First-principles data

Formula; Space group; Case; experimental value; Method; Volume [A^3/atom]
V₂WMo₂; R-3m, #166; -; -; DFT (r2SCAN); 14.7
ZnAl₄As₄Te; R3m, #160; -; -; DFT (PBEsol); 23.8
Fe₃InSn₂; P6/mmm, #191; -; -; MACE-MPA-0 (machine-learned potential); 18.1
Ge7Si; P-4m2; -1% uniaxial strain along [100]; -; DFT (PBEsol); 22.4
Cd₂SnPbPAs₃; P1, #1; +2% biaxial strain parallel to (001); -; PET-OMat-S (machine-learned potential); 30.0
Mg4PdAu2; R-3m; -; -; PET-OMat-S (machine-learned potential); 19.1
Sc₅Ge₃; P6₃/mcm, #193; +2.4% [1-100] uniaxial strain; -; HISS; 20.2
ZrPd₂Cu; I4/mmm, #139; -; -; DFT (PBEsol); 15.2
Ga₂TaSbO₈; Cmmm, #65; pressure: 9 GPa; -; hybrid DFT (HSE06); 10.4
SbGaO₂Se; P4mm, #99; +0.75% biaxial strain parallel to (001); -; hybrid DFT (HSE06); 16.5
Ruddlesden–Popper Sr3Ti2O7; I4/mmm; -; volume 12.92 Å³/atom (diffraction); DFT (PBEsol); 12.7
Ta₄MoSSe₉; R3m, #160; +1.2% biaxial strain parallel to (0001); -; r2SCAN+rVV10; 22.0